SnGe5O3Se3, sheet by GGA-PBE (remark: doubtful) => EA 3.48 eV
ordered Mg0.25Zn0.75O (P3m1, no. 156), under biaxial strain of -0.5% in the (10-10) plane by SevenNet-0+D3(BJ) (machine-learned potential) => energy relative to the unstrained structure 0.318 meV/atom, average in-plane normal stress (+ tensile, − compressive) -0.842 GPa
AgNa4Cl5 (Immm, no. 71), [010] axis strained uniaxially by -1.5% by GGA-PBE => maximum first-shell Na–neighbour separation r_max 2.861 Å, mean transverse normal strain 0.377 %
ordered Nb0.5Ta0.5C (P4/mmm, no. 123) by PET-OMAD-S (machine-learned potential) => bulk modulus K 290 GPa
TiAlSnLaO6 (F-43m, no. 216) by GGA-PBE => cell volume per atom 11.7 Å^3/atom
OsCdSrO4 (I4mm, no. 107) by MACE-MPA-0 (machine-learned potential) => cell volume per atom 13.7 Å^3/atom
Al7NiPt2Ru4 (P4mm, no. 99), uniaxial ε_[110] = +2.4%, ε⊥ = 0 by GGA-PBEsol => density of states within about 0.4 eV of the Fermi energy 0.458 states/eV per atom, energy relative to the unstrained structure 8.031 meV/atom, σ (uniaxial, tension positive) 7.990 GPa
NbTlO4 (Cmmm, no. 65) by MACE-MPA-0 (machine-learned potential) => Voigt–Reuss–Hill shear modulus 49.02 GPa, polycrystalline Young's modulus (Hill) 130.8 GPa
ordered In0.5Ga0.25Al0.25N (P3m1, no. 156) by GGA-PBE => electron band mass 0.09 m0
Nb2Hf3Se8Te2 (P3m1, no. 156) by r2SCAN+rVV10 => calculated band gap 0.00 eV
Sc2CuInO4 (P-6m2, no. 187) by MACE-MPA-0 (machine-learned potential) => Voigt–Reuss–Hill shear modulus 52.99 GPa, polycrystalline Young's modulus (Hill) 140.2 GPa, second-order elastic constant C11 219.6 GPa, second-order elastic constant C12 73.67 GPa, second-order elastic constant C13 66.66 GPa, second-order elastic constant C33 359.1 GPa
Co2Fe2Mn (Fmmm, no. 69) by GGA-PBEsol => magnetization M 1.98 μB per atom
AuCu7O4 (P2/m) by GGA-PBEsol => density 7.412 g/cm3, mean NN distance 1.850 Å, unit-cell edge length a 4.283 Å, b lattice parameter 5.922 Å, cell parameter along the c axis 6.240 Å, interaxial angle β in the conventional cell 92.65 degrees
SrSiS2F2 (Pmn21, no. 31) by PET-MAD-S 1.6 (machine-learned potential) (remark: doubtful: it includes the strain energy of another functional's geometry) => formation enthalpy -2.20 eV atom⁻¹
SnZrSr2O6 (C2/m, no. 12), under biaxial strain of +0.75% in the (001) plane by GGA-PBE (remark: doubtful) => directionally averaged hole effective mass (harmonic mean) 2.165 m0
CSi3 (P-4m2, no. 115) by GFN1-xTB (tight binding) => cell volume per atom 16.0 Å^3/atom
ordered Ge1.5Si0.5C (P3m1, no. 156), external pressure of 8 GPa by r2SCAN meta-GGA => cell volume per atom 15.5 Å^3/atom
rock-salt ZrC (Fm-3m) by GGA-PBE => second-order elastic constant C44 151.4 GPa; vs lab value: C44 = 159.3 GPa (single crystal, 298 K, carbon-deficient, ZrC0.89 to ZrC0.94)
ordered Ba0.5Ca0.5TiO3 (I-42m, no. 121), under biaxial strain of +3.6% in the (100) plane by HSE03 => calculated lowest direct bandgap 3.133 eV
Ni4N (P-43m, no. 215) by MACE-MPA-0 (machine-learned potential) => minimum optical phonon frequency ω_min at the Γ point (imaginary modes negative) 115.7 cm^-1
ordered W0.5Mo0.5O3 (P4/mmm, no. 123), external pressure of 12 GPa by r2SCAN meta-GGA => relative volume change -4.365 %
GeSb2Se4, freestanding sheet by rVV10 (remark: doubtful: the gap is so narrow that the bands may be crossed or inverted) => calculated lowest direct bandgap 0.406 eV
4H-ZnS, under biaxial strain of +0.5% in the (0001) plane by DFT-LDA => calculated band gap 2.16 eV; vs lab value: unstrained ZnS (4H, P63mc): band gap = 3.85 eV
Ti3GeO8 (Pm, no. 6), [010] axis strained uniaxially by +2% by PET-OMAD-S (machine-learned potential) => energy relative to the unstrained structure 2.913 meV/atom, σ (uniaxial, tension positive) 2.964 GPa
InB3N4 (P-6m2) by r2SCAN+rVV10 => density of states within about 0.2 eV of the Fermi energy 0.079 states/eV per atom
RuTi (P4/nmm, no. 129) by GGA-PBE => cell volume per atom 15.2 Å^3/atom; vs lab value: RuTi (Pm-3m): volume = 14.47 Å³/atom (diffraction)
B2AlSb3 (Imm2, no. 44) by GGA-PBEsol => cell volume per atom 21.3 Å^3/atom
CaZn2 (Imma) by GGA-PBEsol => density of states within about 0.2 eV of the Fermi energy 0.525 states/eV per atom, melting temperature 971.9 K; vs lab value: melting point = 963 K
Pb3Si5 (Pmm2, no. 25), under biaxial strain of +1% in the (001) plane by GGA-PBEsol => density of states within about 0.2 eV of the Fermi energy 0.261 states/eV per atom, energy relative to the unstrained structure 0.954 meV/atom, average in-plane normal stress (+ tensile, − compressive) 0.606 GPa
VTaTi2ZrN5 (Imm2, no. 44), uniaxial ε_[001] = -4.5%, ε⊥ = 0 by r2SCAN meta-GGA => density of states within about 0.2 eV of the Fermi energy 0.428 states/eV per atom, spin polarisation in the vicinity of the Fermi level 15.54 %, maximum site-projected spin moment 1.719 Bohr magnetons
Sc2BiLaO6 (P-3m1, no. 164) by vdW-DF2 => electron band mass 0.54 m0
ZrHgNSb (P3m1, no. 156) by GGA-PBE => mean Fermi velocity ⟨vF⟩ 2.654 10⁵ m/s